Simulation summary

Calculations on TaNbV2O10 (Pm) (+0.5% biaxial strain in the (100) plane) with PBE yield an average volume per atom of 16.2 Å³/atom.
With MACE-MPA-0 (machine-learned potential), we obtain for tetragonal ordered CdS₀.₅Se₀.₅ (P4̄m2) (-1.5% equibiaxial strain in (110)) an average volume per atom of 28.0 Å³/atom.
Calculations on rhombohedral CaSrNCl (R3m) (+1.2% equibiaxial strain in (0001)) with PBE (remark: without LO-TO splitting) yield a highest optical phonon frequency at Γ of 386 cm⁻¹.
Calculations on monoclinic MnIr (C2/m) (+1.5% equibiaxial strain in (001)) with vdW-DF-cx yield a N(E) within ~0.4 eV of E_F of 0.900 states/eV per atom and a maximum local spin moment of 2.811 μB.
With PET-OMat-S (machine-learned potential), we obtain for BaTi2HfO6 (R3) (remark: without LO-TO splitting) a highest optical phonon frequency at Γ of 563 cm⁻¹.
Calculations on tetragonal In₂Ca₂O₅ (I4/mmm) with PBEsol yield an average volume per atom of 14.8 Å³/atom.
With PBE, we obtain for rhombohedral ordered Na₀.₅Li₀.₅NbO₃ (R3) (applied [0001]–[112̄0] shear of +1.5%) a calculated E_g^dir of 4.024 eV.
Calculations on trigonal titanium disulfide (P3̄m1) (+3% equibiaxial strain in (0001)) with PBE+D3(BJ) (remark: without LO-TO splitting) yield a highest optical phonon frequency at Γ of 354 cm⁻¹.
Calculations on cubic ordered Sn₀.₅Ge₀.₅ (F4̄3m) with PET-OMAD-S (machine-learned potential) yield a relative energy vs. the R3̄m polymorph of -69.65 meV/atom.
With MS2, we obtain for Li2YTe2F (Cmmm) an electron effective mass of 0.34 mₑ.
With PBEsol, we obtain for wurtzite SiGe (P63mc) an average volume per atom of 21.4 Å³/atom.
Calculations on cubic Pb₂MgTeO₆ with PET-OMAD-S (machine-learned potential) yield a wavenumber of the lowest-lying optical phonon at the Brillouin zone centre (negative if imaginary) of -142.0 cm⁻¹.
Calculations on thiospinel zinc thiochromite (under uniaxial strain of -1.5% in the [001] direction, other dimensions fixed) with PBE yield a magnetic moment per atom of 0.86 Bohr magnetons per atom. As measured, unstrained ZnCr2S4 (Fd-3m) has a saturation moment per atom of 0.8571 μB (single crystal, in a saturating field, 1.5 K, pulsed-field magnetisation).
Calculations on a sheet of Sb2SeTe2 (-3% biaxial strain in its plane) with PBEsol (remark: doubtful) yield an EA of 3.73 eV.
Calculations on C14 Mn₂Ti (-2.25% equibiaxial strain in (0001)) with r2SCAN (remark: doubtful) yield an E_strained − E_unstrained of 14.75 meV/atom.
Calculations on tetragonal Nb₂Ta₂HfN₅ (I4mm) (+1.6% equibiaxial strain in (001)) with PBEsol (remark: doubtful) yield a N(E) within ~0.2 eV of E_F of 0.392 states/eV per atom and an E_strained − E_unstrained of 13.08 meV/atom.
With GFN1-xTB (tight binding), we obtain for trigonal ordered InP₀.₅As₀.₅ (P3m1) (uniaxial strain ε = -1% along [0001]) (remark: without LO-TO splitting) a highest optical phonon frequency at Γ of 329 cm⁻¹.
Calculations on an ultrathin sheet of ordered In₀.₅Ga₀.₅S (uniaxial strain of -1.5% in the sheet plane, transverse to the shortest primitive vector) with PBE0@PBE yield a calculated E_g^dir of 3.843 eV.
Calculations on trigonal AlBN₂ (P3m1) (+3% biaxial strain parallel to (0001), zero out-of-plane strain) with r2SCAN yield a hole effective mass (harmonic mean over directions) of 0.774 mₑ, an E_strained − E_unstrained of 27.70 meV/atom and a mean biaxial stress (tension positive) of 16.98 GPa.
Calculations on trigonal tungsten disulfide (P3̄m1) with PBE+D3(BJ) yield an average volume per atom of 17.3 Å³/atom. In the lab, WS2 (R3m) shows a volume of 17.74 Å³/atom (diffraction).
Calculations on Rb2AuInI6 (P4/mmm) with PET-OMat-S (machine-learned potential) yield an elastic stiffness c44 of 5.52 GPa.
Calculations on tetragonal SnRuSr₂O₆ (I4/m) (under uniaxial strain of +2.4% in the [100] direction, other dimensions fixed) with MACE-MPA-0 (machine-learned potential) (remark: not the ground state) yield an E_strained − E_unstrained of 4.772 meV/atom and a tension-positive uniaxial stress of 4.714 GPa.
Calculations on ZrNi4Zn (F-43m) (+0.8% uniaxial strain along [001]) with SevenNet-0 (machine-learned potential) yield an E_strained − E_unstrained of 0.282 meV/atom and a tension-positive uniaxial stress of 0.870 GPa.
With PBE, we obtain for monoclinic ordered TiSi₀.₅Ge₁.₅ (Cm) (fixed Sn₂SiGe₃ cell) a N(E) within ~0.2 eV of E_F of 1.000 states/eV per atom.